DFT results

Crystal & Symmetry & Functional & Calculated band gap [eV] & experimental value \\
\hline
K2ThF6 & P-62m & HSE06 & 8.92 & - \\
Mg$_{2}$Pt$_{5}$In & Pbam, #55 & r2SCAN & 0.00 & - \\
BaSnTeO$_{6}$ & P$\bar{3}$1c, #163 & r2SCAN & 3.54 & - \\
Sr$_{2}$InRuO$_{6}$ & P2$_{1}$/c, #14 & HSE06 & 2.63 & - \\
Co$_{2}$Te & Cmcm, #63 & HSE06 & 0.00 & - \\
HfS$_{2}$I$_{2}$ & C2/m, #12 & HSE06 & 2.40 & - \\
ordered In$_{0.5}$Ga$_{1.5}$O$_{3}$ & Cm, #8 & GW (G0W0@r2SCAN) & 3.89 & In0.5Ga1.5O3 (alloy): band gap = 4.55 eV (film) \\
trititanic acid & C2/m, #12 & HSE06 & 4.78 & Ti3O5(OH)2 (layered trititanate, C2/m): band gap = 3.65 eV (nanostructure, UV-vis diffuse reflectance) \\
HfZr$_{2}$Ru$_{3}$ & P$\bar{3}$m1, #164 & r2SCAN & 0.00 & - \\
ScNbRh$_{2}$Bi$_{2}$ & Pmn2$_{1}$, #31 & HSE06 & 0.94 & - \\
AgMg$_{2}$Nb$_{2}$O$_{8}$ & P$\bar{1}$, #2 & HSE06 & 2.09 & - \\
LaPdAl$_{4}$ & Cmcm, #63 & r2SCAN & 0.00 & - \\
Cs$_{2}$CdSnO$_{4}$ & I$\bar{4}$, #82 & HSE06 & 3.38 & - \\
NiSb$_{2}$F$_{8}$·6H$_{2}$O & P2$_{1}$/c, #14 & HSE06 & 6.32 & - \\
Sr$_{3}$Al$_{2}$Si$_{3}$ & Cmcm, #63 & HSE06 & 0.00 & - \\
SrHTe & R3m, #160 & HSE06 & 3.08 & - \\
Ca$_{4}$HfNb$_{3}$N$_{8}$ & R$\bar{3}$m, #166 & r2SCAN & 0.00 & - \\
TlH$_{2}$F$_{3}$ & C2/c, #15 & HSE06 & 5.84 & - \\
NaCa$_{2}$ScTe$_{4}$ & P2/m, #10 & r2SCAN+rVV10 & 0.75 & - \\
C$_{12}$H$_{12}$N$_{2}$O$_{2}$S & P$\bar{1}$, #2 & HSE06 & 2.74 & - \\
SrB$_{2}$Se$_{4}$ & P2$_{1}$/c, #14 & HSE06 & 3.10 & - \\
AlOF & P41212 & HSE06 & 7.12 & - \\
La$_{2}$NiPt$_{3}$Sb$_{4}$ & P$\bar{4}$m2, #115 & HSE06 & 0.00 & - \\
Zr$_{2}$Ti$_{4}$Zn$_{3}$C$_{3}$ & C2/c, #15 & r2SCAN & 0.00 & - \\
Cu$_{3}$SiS$_{4}$ & Pmn2$_{1}$, #31 & HSE06 & 0.00 & - \\
CsAuP$_{2}$S$_{7}$ & C2/c, #15 & HSE06 & 2.41 & - \\
natisite-type lithium vanadyl silicate & - & HSE06 & 3.98 & - \\
BaIn$_{5}$ & P6/mmm, #191 & r2SCAN & 0.00 & - \\
ordered Sn$_{0.5}$Ge$_{0.5}$Se$_{2}$ & P$\bar{4}$2c, #112 & r2SCAN+rVV10 & 0.81 & - \\
Eu2LuS3 & P-3m1 & HSE06 & 0.00 & - \\
Mg$_{3}$FeAl$_{12}$Si$_{4}$O$_{24}$(BO$_{3}$)$_{4}$ & Pm, #6 & HSE06 & 3.94 & - \\
Cs3GeSe3 & C2/c & HSE06 & 2.56 & - \\